DFT results

Compound & Space group & System & measured & Theory & Cell volume per atom [Å³/atom] \\
\hline
LaMnSi₂ & Cmcm, No. 63 & -2% biaxial strain in the (100) plane & unstrained LaMnSi2 (Cmcm): volume = 18.86 Å³/atom (293 K, diffraction) & PET-OMat-S (machine-learned potential) & 18.1 \\
Zr₂SnGeO₈ & Cmm2, No. 35 & - & - & rSCAN & 11.7 \\
InGaSb₂ & P3m1, No. 156 & -1% uniaxial strain along [11-20] & - & PET-OMat-S (machine-learned potential) & 33.2 \\
Ba4Nb2O9 & P63/m & - & - & PET-MAD-S 1.6 (machine-learned potential) & 17.7 \\
TiRh & P4/mmm, No. 123 & +1.2% biaxial strain in the (001) plane & unstrained TiRh (P4/mmm): volume = 14.95 Å³/atom (diffraction) & PBE & 15.1 \\
Hf2SiN4 & I-42d & +2.4% biaxial strain in the (001) plane & - & MACE-MPA-0+D3(BJ) (machine-learned potential) & 12.5 \\
Ni₃Cu & I4/mmm, No. 139 & -3% uniaxial strain along [110] & - & PBE & 11.0 \\
InAlP₂ & P3m1, No. 156 & -0.5% biaxial strain in the (0001) plane & - & PBE+D3 & 22.9 \\
Ba₆VSiO₁₀ & I4̄2m, No. 121 & - & - & PBEsol & 16.9 \\
Nb₃Mo₃PtAl & R3, No. 146 & +2% uniaxial strain along [0001] & - & PBE & 16.5 \\
In₆P₃As₂Sb & P4̄m2, No. 115 & - & - & GFN1-xTB (tight binding) & 28.2 \\
MoReS₂Se₂ & P3m1, No. 156 & - & - & PBE+D3(BJ) & 18.1 \\
cubic Mg₂Ge & - & - & - & PBE+rVV10L & 22.0 \\
LaFe₄Sn₂ & P4₂/mnm, No. 136 & - & - & PBE & 18.7 \\
LaIrSi₃ & I4mm, No. 107 & -3% biaxial strain in the (001) plane & unstrained LaIrSi3 (I4mm): volume = 18.04 Å³/atom (diffraction) & r2SCAN+SOC & 17.4 \\
Hf3ZrO8 & P-42m & - & - & PBEsol & 11.0 \\